First-principles data

Bi3Sb5 in R3m, rhombohedral was studied in PBE+D3(BJ), where its volume equals 32 Å³/atom.
Within PBE, CuInSnO4 in Pmc21, orthorhombic is found to have a calculated band gap of 0.0 eV.
Within PBEsol, BaCaMg4As4 in P2/m, monoclinic is found to have a bulk modulus of 51 GPa.
Within MACE-MPA-0+D3(BJ) (machine-learned potential), ZnLa2O4 in I4/mmm, tetragonal (remark: without LO-TO splitting) is found to have a highest zone-center phonon frequency of 645 cm-1.
Experimentally, Sn (I41/amd) has a volume of 27.06 Å³/atom (298 K, diffraction). hexagonal diamond tin was studied in GFN1-xTB (tight binding), where its volume equals 35 Å³/atom.
Mn2AuPdNi4 in Pmmm was studied in PBEsol, where its density equals 10.90 g/cm³, its mean distance to the nearest neighbour equals 2.571 Å, its lattice constant a equals 3.633 Å, its lattice constant b equals 3.678 Å, its lattice constant c equals 7.390 Å and its mean distance from the Au site to its 12 nearest neighbours equals 2.611 Å.
Within PBE, a sheet of BiInSe3 (+2.4% uniaxial strain in its plane, at right angles to a shortest lattice vector) is found to have a calculated band gap of 0.8 eV.
Within WC, Bi2RuScO6 in R3 is found to have a net magnetic moment of 0.1 μB/atom.
Within WC, lanthanum yttrium oxide in P3m1, trigonal is found to have a calculated band gap of 3.9 eV.
Within PBEsol, Sn2GeSi in P-4m2, tetragonal is found to have a formation energy of 0.1 eV/atom.
Ga3PAs2 in P3m1, trigonal (+0.75% shear, axes [0001] and [1-100]) was studied in PBE, where its mean electron effective mass equals 0.04 m_e.
Measurements on KCrS2 (R-3m) find an ordered moment of 3.04 μB (for Cr, powder neutron diffraction). Within LDA, potassium chromium disulfide in R-3m, rhombohedral is found to have a largest spin moment on one atom of 2.925 μB.